DFT results

SrSnCl6 (space group Fm-3m) by SevenNet-0 (machine-learned potential) => bulk modulus B 19 GPa
Mg2La3Ag (space group P4/mmm) by PET-OMat-S (machine-learned potential) => bulk modulus B 37 GPa
Ti2RhPtZn2 (space group P-6m2) by GGA-PBEsol => bulk modulus B 178 GPa
AuPbAsO4 (space group P-1) by GGA-PBEsol => bulk modulus B 36 GPa
PtAg2Cu3 (space group P-6m2) by HSE => bulk modulus B 129 GPa
Sr2BrCl3 (space group P-4m2) by PET-OMAD-S (machine-learned potential) => bulk modulus B 35 GPa
AlIn2GaS2Se4 (space group P1) by PET-OMat-S (machine-learned potential) => bulk modulus B 21 GPa
hcp Mn (space group P63/mmc) by r²SCAN => bulk modulus B 310 GPa; vs measured: Mn (I-43m): bulk modulus = 118 GPa (293 K)
Ru2PtNi (space group P4mm) by MACE-MPA-0 (machine-learned potential) => bulk modulus B 229 GPa
gallium orthoarsenate (GaAsO4) (space group Cmmm) by r²SCAN => bulk modulus B 221 GPa
alpha-magnesium hydride, at 3 gigapascals by r²SCAN => bulk modulus B 65 GPa; vs measured: MgH2 (P42/mnm) at ambient pressure: bulk modulus = 43 GPa (give or take 2, at room temperature)
Cd3HgSTe3 (space group Pm) by Stillinger-Weber (force field) => bulk modulus B 46 GPa
Sr2CaSbBrCl2 (space group P4/mmm) by PBEsol+D3 => bulk modulus B 33 GPa
MnIrGa (space group I4mm) by PET-OMat-S (machine-learned potential) (remark: not the ground state) => bulk modulus B 221 GPa
Pd3RhCo6 (space group Amm2) by GGA-PBEsol => bulk modulus B 226 GPa
YZr2Rh3 (space group P4/mmm) by PET-OMAD-S (machine-learned potential) => bulk modulus B 135 GPa